DFT results

cubic Ni$_{2}$AgSn in Fm-3m, cubic, biaxially strained by +1.2% in the (110) plane; PET-OMat-S (machine-learned potential); elastic strain energy: 2.610 meV per atom; average in-plane stress (σ$_{xx}$ + σ$_{yy}$)/2 (tensile > 0): 2.284 GPa
tetragonal ZrNbN$_{2}$ in P4/mmm, tetragonal, biaxially strained by -1.2% in the (110) plane; SevenNet-l3i5 (machine-learned potential) (remark: without LO-TO splitting); ω$_{max}$(Γ): 505 cm^-1
1T-platinum disulfide, same cell size and shape as PtSe$_{2}$; PBE+D3(BJ); bulk modulus: 25 GPa
tetragonal ordered In$_{0.5}$Ga$_{0.5}$P$_{0.5}$As$_{0.5}$ in P-4m2, tetragonal; DFT (PBEsol) (remark: doubtful: it includes the strain energy of another functional's geometry); E$_{f}$: -0.25 eV/atom
delafossite copper scandium oxide in R-3m, rhombohedral; DFT (PBEsol); E$_{f}$: -2.40 eV/atom
Sn2CGe in P-4m2; DFT (PBE) (remark: doubtful: it includes the strain energy of another functional's geometry); E$_{f}$: 0.63 eV/atom
orthorhombic Fe$_{2}$AlB$_{2}$ in Cmmm, orthorhombic; DFT (PBE); atomic volume: 9.2 Å^3/atom [expt.: volume = 9.28 Å³/atom (diffraction)]
cubic Si$_{5}$C$_{3}$ in P-43m, cubic; DFT (PBEsol); E$_{f}$: 0.16 eV/atom
KMgSb in P4/nmm; DFT-LDA; atomic volume: 29.9 Å^3/atom [expt.: volume = 31.65 Å³/atom (diffraction)]
trigonal ordered W$_{0.5}$Mo$_{0.5}$S$_{1.5}$Se$_{0.5}$ in P3m1, trigonal, biaxially strained by +2% in the (0001) plane; DFT-LDA; conduction-band effective mass: 0.60 m_0
hexagonal Ca$_{6}$GaN$_{5}$ in P6$_{3}$/mcm, hexagonal; DFT (PBE); elastic modulus C$_{33}$: 155.9 GPa; elastic modulus C$_{44}$: 11.22 GPa; Poisson's ratio (Hill): 0.324
wurtzite boron nitride, biaxially strained by -1.2% in the (0001) plane; non-SCC DFTB (tight binding); atomic volume: 6.2 Å^3/atom [expt.: unstrained BN (F-43m): volume = 5.91 Å³/atom (diffraction)]